Calculated properties

* Ti2Zr4B3C [C2]: DFT (PBEsol) density of states N(E) averaged over approximately EF ± 0.2 eV 0.590 states/eV per atom, isotropic shear modulus μ (Hill approximation) 73.98 GPa, Young's modulus E in the Hill approximation 189.7 GPa, Voigt-Reuss-Hill Poisson ratio ν_VRH 0.282, isotropic aggregate VP 6.603 km s⁻¹, isotropic aggregate VS 3.636 km s⁻¹
* Zn2STe [P3m1], (11-20) plane strained biaxially by +2.4%, remaining dimensions unchanged: HSE06 hybrid DFT calculated energy band gap 0.95 eV; vs expt.: unstrained ZnS0.5Te0.5 (alloy): band gap 2.36 eV
* Ba4Ge3O10 [I4/mmm], -1.5% uniaxial strain parallel to [110]: r2SCAN meta-GGA lowest zone-center optical phonon frequency (negative if imaginary) 65.50 cm⁻¹
* K3NaZn2Se4 [Cm]: HSE06 hybrid DFT effective mass of electrons 0.24 m_e
* Ti3SnO8 [P-43m], on the lattice of Zr3SnO8: HSE12s+SOC lowest zone-center optical phonon frequency (negative if imaginary) -238.3 cm⁻¹
* Nb3Ir [Pm-3n]: r²SCAN+SOC volume per atom 17.1 Å^3/atom; vs expt.: volume 16.89 Å³/atom (diffraction)
* HgIn4As4S [R3m]: r2SCAN meta-GGA mass density 5.862 g/cm^3, mean nearest-neighbor separation 2.594 Å, a 4.305 Å, c-axis lattice parameter 52.51 Å, mean distance d_avg of the 4 nearest atoms from the As site 2.634 Å
* BaIrPdO6 [P312], -2.4% biaxial strain in the (0001) plane: r2SCAN meta-GGA (0001) out-of-plane strain 2.715 %
* HfZrS4 [P-3m1], under biaxial strain of +2.25% in the (0001) plane: DFT-LDA E(ε) − E(0) 10.32 meV atom⁻¹, direction-averaged in-plane stress σip (positive for tension) 3.595 GPa
* LaSb2O4I [P4/mmm]: r2SCAN meta-GGA calculated energy band gap 0.91 eV
* Ni5Al3 [Cmmm], (100) plane strained biaxially by +2%, remaining dimensions unchanged: EAM (force field) E(ε) − E(0) 11.47 meV atom⁻¹, direction-averaged in-plane stress σip (positive for tension) 7.667 GPa
* Sn2HfO4 [P42/mbc]: DFT (PBEsol) static εr 17.4